Calculated properties

Within r2SCAN+rVV10, Eu2SiO4 (C2221) is found to have a volume per atom of 14.2 Å^3/atom. Experiment gives Eu2SiO4 (Pnma) a volume of 14.10 Å³/atom (diffraction).
Mg3CuLuS5 (P3m1, No. 156) was studied in HSEsol, where its calculated band gap E_g equals 1.19 eV.
Within r2SCAN+U, TiHg2LiF6 (P-1, No. 2) is found to have a crystallographic density D_x of 5.26 g/cm³ and an energy above the convex hull of competing phases of 14 meV/atom.
Within PBE, Ir2Lu7Te2 (Imm2, No. 44) is found to have a magnetization M of 0.00 μ_B/atom.
Within Slack's formula on r2SCAN+rVV10's elastic constants, vacancy-ordered double perovskite HfCs2I6 is found to have a Slack-model lattice thermal conductivity κ_L at room temperature of 0.7 W/(m·K).
Within r2SCAN, monazite-type CaSeO4 (P2_1/c, No. 14) is found to have a crystallographic density D_x of 3.87 g/cm³, an energy above the convex hull of competing phases of 8 meV/atom and a cohesive energy of the solid of 4.47 eV atom⁻¹. In the lab, CaSeO4 (tetragonal, I41/a) shows a density of 3.93 g/cm³.
Bi2PbSr4Rb2 (I4/mmm, No. 139) was studied in HSE06, where its calculated direct band gap equals 0.87 eV.
Within r2SCAN+rVV10, BaSiO3 (Pnma) is found to have a volume per atom of 15.7 Å^3/atom.
Within r2SCAN, BeYC (P-6m2, No. 187) is found to have a crystallographic density D_x of 4.92 g/cm³, a cohesive energy of the solid of 5.51 eV atom⁻¹ and a D(E_F) of 0.37 per eV per atom.
Ni2Fe4B3 (I4/mcm, No. 140) was studied in r2SCAN, where its magnetization M equals 1.11 μ_B/atom.
Cs4BSe2I3 (C2/m, No. 12) (NM calculation) was studied in r2SCAN, where its formation energy equals -1.35 eV atom⁻¹.
FeY2NaO4 (P-3m1, No. 164) was studied in r2SCAN+U, where its formation energy equals -2.86 eV atom⁻¹.